{"formula": "1:2 ordered perovskite barium magnesium tantalate", "xc": "r2SCAN", "enthalpy of formation [eV/atom]": -3.32}
{"formula": "rock-salt CaO", "sg": "Fm-3m", "xc": "r2SCAN", "bulk elastic modulus [GPa]": 117, "experimental value": "bulk modulus = 111 GPa (lime, 298 K, isothermal)"}
{"formula": "monoclinic manganese phosphorus trisulfide (MnPS3)", "sg": "#12", "case": "on the r2SCAN+rVV10 structure", "xc": "r2SCAN+rVV10 with independent particles and HSE06's gap, where absorption reaches 1 per μm", "remark": "by direct transitions alone, 0.12 eV above the indirect gap", "calculated E_g^opt [eV]": 3.05, "experimental value": "optical gap = 3.0 eV (monoclinic)"}
{"formula": "pyrite-type manganese ditelluride", "xc": "LAK", "calculated band gap [eV]": 0.47}
{"formula": "monoclinic Pb5S2I6", "sg": "#12", "xc": "optB86b-vdW", "enthalpy of formation [eV/atom]": -0.61}
{"formula": "C15 ScCo2", "xc": "AM05", "length of lattice vector a [angstrom]": 6.734, "experimental value": "a = 6.89 Å (diffraction)"}
{"formula": "rock salt chromium mononitride", "sg": "#225", "xc": "LAK", "spin moment of chromium [μB]": 2.41, "experimental value": "ordered moment = 2.4 μB (for Cr, in the orthorhombic phase below the Néel point, by neutron diffraction)"}
{"formula": "monoclinic BGSe (BaGa4Se7)", "sg": "#7", "case": "on the r2SCAN+rVV10 structure", "xc": "DD-r2SCANH with spin-orbit coupling", "calculated band gap [eV]": 2.93, "experimental value": "band gap = 2.64 eV"}